SiC (P6₃/mmc, no. 194)
functional: PET-OMAD-S+D3(BJ) (machine-learned potential)
atomic volume: 15.4 Å³ per atom
expt.: SiC (R3m): volume = 10.33 Å³/atom (diffraction)